compound & symmetry & theory & result & experiment \\
\hline
spinel MgRh₂O₄ & - & r2SCAN meta-GGA & bulk elastic modulus 188 GPa & - \\
Ra₂FeSbO₆ & Fm3̄m, No. 225 & r2SCAN+U & volume per atom 14 Å3/atom & - \\
Rb₃Y₃TiS₈ & R3̄m, No. 166 & r2SCAN+rVV10 shifted to the HSE06 gap & n(0) 2.26; ε∞ 5.12; refractive index n (λ = 589 nm) 2.50; zero-frequency electronic birefringence Δn(0) 0.173; Δn(589 nm) 0.301; direct absorption edge (α = 1 μm⁻¹) 2.37 eV & - \\
Cu2ZnSi & R-3m & r2SCAN meta-GGA & average Bader charge of Cu -0.08 e; average Bader charge of Zn 0.10 e; average Bader charge of Si 0.05 e & - \\
La₂YScS₆ & P2₁/c, No. 14 & r2SCAN meta-GGA & elastic tensor component C11 99.3 GPa; elastic tensor component C12 62.6 GPa; elastic tensor component C13 45.5 GPa; elastic tensor component C22 149 GPa; elastic tensor component C23 53.4 GPa; elastic tensor component C33 112 GPa & - \\
CaYB12 & P4/mmm & r2SCAN meta-GGA & modulus of rigidity (G) 93.9 GPa; modulus of elasticity in tension 237 GPa; ν 0.26; density 3.10 g/cc; modulus of hydrostatic compression 168 GPa; elastic anisotropy (universal index) 3.7 & - \\
PdNb₄S₈ & P6₃/mmc, No. 194 & r2SCAN meta-GGA & formation energy -1.2 eV per atom & - \\
alpha-Mn2V2O7 & P-1 & HSE06 hybrid DFT & highest Mn on-site moment magnitude within atom-centered spheres 4.21 Bohr magnetons; highest V on-site moment magnitude within atom-centered spheres 0.17 Bohr magnetons & ordered moment 5.19 μB (alpha, triclinic, single crystal, for Mn, 4 K, single-crystal neutron diffraction refinement) \\